Calculations on Hf6C5N (C2/m, #12) with r2SCAN yield a volume per atom of 12.3 Å³/atom.
With r2SCAN, we obtain for Ti2In (P-3m1, #164) a volume per atom of 18.7 Å³/atom.
With optB86b-vdW, we obtain for Y2BC2 (I4/mmm, #139) a volume per atom of 14.3 Å³/atom.
With r2SCAN, we obtain for MgSbO3 (R3, #146) (without spin polarization) a volume per atom of 11.7 Å³/atom.
With HSE06, we obtain for Na3LiGa4Si8O24 (P2, #3) a volume per atom of 10.5 Å³/atom.
With r²SCAN+rVV10, we obtain for Dy2(CN2)NBr (Cmmm, #65) a volume per atom of 15.8 Å³/atom.
Calculations on Ag5Au4Zn2 (P2/m, #10) with r2SCAN yield a volume per atom of 17.1 Å³/atom.
With r²SCAN+rVV10, we obtain for In4SbTe3 (I4/mmm, #139) a volume per atom of 29.0 Å³/atom.
With r2SCAN, we obtain for NaC6 (P6/mmm, #191) a volume per atom of 10.4 Å³/atom.
With HSE06, we obtain for Ga2SnO4F2 (Pnma, #62) a volume per atom of 12.2 Å³/atom.
Measurements on Ca4IrO6 (R-3c) find a volume of 12.59 Å³/atom (293 K, diffraction). With r2SCAN, we obtain for Ca4IrO6 (R-3c, #167) a volume per atom of 12.7 Å³/atom.
Calculations on OsSbTe (P2_1/c, #14) with r²SCAN+rVV10 yield a volume per atom of 22.2 Å³/atom.
When Sb2O3 (Pccn) is measured, the volume is 16.50 Å³/atom (diffraction). With HSE06+D3, we obtain for valentinite (Sb2O3) a volume per atom of 15.8 Å³/atom.
With r²SCAN+rVV10, we obtain for La3ZnSn2 (Cmcm) a volume per atom of 30.6 Å³/atom.
When Na2ZnSiO4 (Pc) is measured, the volume is 12.51 Å³/atom (diffraction). Calculations on Na2ZnSiO4 (Pc, #7) with r2SCAN yield a volume per atom of 12.4 Å³/atom.
Calculations on Cu2HgSiSeS3 (Pmn2_1, #31) with HSE06 yield a volume per atom of 20.3 Å³/atom.
Calculations on Ba2HfO4 (I4/mmm, #139) with PBE0 yield a volume per atom of 16.7 Å³/atom.
Calculations on Ag8Cd (I4/mmm) with r2SCAN yield a volume per atom of 17.5 Å³/atom.
Calculations on Ca2RuIrO6 (C2/m, #12) with r2SCAN yield a volume per atom of 11.2 Å³/atom.
With HSE06, we obtain for SnV2O7 (Pa-3) a volume per atom of 16.8 Å³/atom.
As measured, SrTeO4 (Pbcn) has a volume of 15.40 Å³/atom (295 K, diffraction). Calculations on SrTeO4 (Pbcn, #60) with r²SCANh yield a volume per atom of 15.3 Å³/atom.
Calculations on MnCo4Ga5 (P4/mmm, #123) with r2SCAN yield a volume per atom of 12.1 Å³/atom.
Calculations on PrCrSe3 (Pnma, #62) with r²SCAN+rVV10 yield a volume per atom of 22.1 Å³/atom.
Experimentally, Ti2O3 (R-3c) has a volume of 10.44 Å³/atom (diffraction). With r2SCAN, we obtain for corundum-type Ti2O3 (R-3c, #167) a volume per atom of 10.3 Å³/atom.